Calculated properties

At the HSE06 level, tetragonal NbCoPtSi₂ (space group I4̄m2, #119) (remark: doubtful: the cells may be in different spin or electronic states, so their differences needn't come from the stated change) shows a density of states within about 0.2 eV of the Fermi level of 0.327 states/eV per atom.
According to HSE06, LaCoCu2 (space group R3m) has a volume of 18.1 Å³/atom.
At the HSE06 level, Hf2RhZn (space group Fm-3m) shows a density of states within about 0.2 eV of the Fermi level of 0.695 states/eV per atom, a mean Fermi velocity of 4.688 10⁵ m/s, a shear modulus (Hill average) of 34.24 GPa, a Young's modulus (Hill average) of 95.48 GPa, an elastic constant C11 of 204.6 GPa and an elastic constant C12 of 123.7 GPa.
At the HSE06 level, BaCaZn (space group P4/nmm) shows a lowest optical phonon at the zone centre (negative if imaginary) of 28.90 cm⁻¹.
According to GLLB-SC, orthorhombic ordered ZnSe₀.₇₅Te₀.₂₅ (space group Pmm2, #25) (+5.4% shear strain between [100] and [001]) has a calculated smallest direct gap of 1.675 eV.
According to r2SCAN, Mg2ScPd3 (space group P4/mmm) (+3% uniaxial strain along [110]) (remark: doubtful) has an energy relative to the unstrained cell of 5.502 meV/atom.
According to LDA, hexagonal MoP (space group P6̄m2, #187) has a volume of 14.0 Å³/atom. In the lab, it shows a volume of 14.35 Å³/atom (diffraction).
At the r2SCAN level, wurtzite-derived Mg₂PN₃ shows a static permittivity of 9.3.
At the HSE06 level, Al3As2Sb (space group I-4m2) shows an elastic constant C13 of 48.85 GPa, an elastic constant C33 of 104.6 GPa, an elastic constant C44 of 50.30 GPa, a Poisson's ratio (Hill average) of 0.252, a Vickers hardness (empirical estimate) of 6.018 GPa and a longitudinal speed of sound in a polycrystal of 5.537 km/s.
At the PBEsol+D3(BJ) level, trigonal C₃Ge₂Si (space group P3m1, #156) shows a calculated band gap of 1.32 eV.
According to PBEsol, tetragonal Sc₄CNO₂ (space group I4/mmm, #139) has an energy of formation of -2.35 eV/atom.
At the r2SCAN level, monoclinic RbKAgAs (space group P2₁/m, #11) shows a lowest optical phonon at the zone centre (negative if imaginary) of 56.47 cm⁻¹, a mean electronic relative permittivity of 6.042 and a long-wavelength refractive index (mean over directions) of 2.458.
According to DSH, orthorhombic BaZnOSe (space group Cmcm, #63) has a calculated band gap of 3.61 eV.
At the SOGGA11 level, tetragonal ZrCr₅Ga₂ (space group P4̄m2, #115) shows a volume of 14.1 Å³/atom.
At the vdW-DF3-opt1 level, rhombohedral Sn₄Ge₃PbSi₂ (space group R3m, #160) shows a density of states within about 0.4 eV of the Fermi level of 0.143 states/eV per atom.
According to AM05, RhIn2 (space group I4/mcm) has a volume of 19.7 Å³/atom.
At the PET-OMat-S (machine-learned potential) level, orthorhombic CoBiSe (space group Pmn2₁, #31) shows an energy of formation of -0.16 eV/atom.
At the HSE12s+SOC level, orthorhombic Al₅As₃Se₃ (space group Pmm2, #25) (remark: doubtful) shows a mean electron mass of 0.33 m_e.
According to PBE0, trigonal Hg₃Cd₃S₅Se (space group P3m1, #156) has a calculated smallest direct gap of 1.296 eV.
At the BEEF-vdW level, cubic Na₃AuO (space group Pm3̄m, #221) (+1% biaxial strain in the (001) plane) shows an energy relative to the unstrained cell of 0.662 meV/atom and a mean in-plane stress, positive in tension of 0.643 GPa.
According to PET-MAD-S 1.6 (machine-learned potential), rhombohedral ordered In₀.₅Al₀.₅P₀.₇₅Sb₀.₂₅ (space group R3m, #160) has a volume of 25.2 Å³/atom.
According to rVV10, rhombohedral P (space group R3̄m, #166) (at 4 GPa) has a calculated band gap of 0.99 eV. As measured, P (orthorhombic layered black phosphorus, Cmce) at ambient pressure has a band gap of 0.3 eV (electrical measurements).
At the vdW-DF3-opt1 level, rhombohedral GaAl₃N₃As (space group R3m, #160) shows an energy of formation of -0.82 eV/atom.
According to HISS, cubic ZnLaYAl (space group F4̄3m, #216) has a calculated band gap of 0.00 eV.
According to r2SCAN, hexagonal ordered Ba₀.₇₅Sr₀.₂₅GaSi (space group P6̄m2, #187) (-2.25% uniaxial strain along [0001]) has a lowest optical phonon at the zone centre (negative if imaginary) of -29.93 cm⁻¹.
According to HSE06, rhombohedral NaAg₂AlCl₆ (space group R3, #146) has a lowest optical phonon at the zone centre (negative if imaginary) of 15.20 cm⁻¹.
According to rVV10, orthorhombic ordered Mg₀.₂₅Cd₀.₂₅Zn₀.₅O (space group Pmm2, #25) has a bulk modulus of 116 GPa.
According to PBEsol, VHf2S3Se3 (space group P3m1) has a calculated band gap of 0.00 eV.
At the HSE06 level, Sc2InAl2N5 (space group R-3m) (-3.6% biaxial strain in the (0001) plane) shows a calculated band gap of 1.60 eV.
According to PBEsol, MoRu2Ag (space group P4/mmm) has a lowest optical phonon at the zone centre (negative if imaginary) of 104.7 cm⁻¹.
According to r2SCAN, cubic Mn₄Pd₄BiSb₃ (space group P4̄3m, #215) has a lowest optical phonon at the zone centre (negative if imaginary) of 75.76 cm⁻¹.
According to PBEsol, orthorhombic CoAuIn (space group Imma, #74) has an energy of formation of 0.06 eV/atom.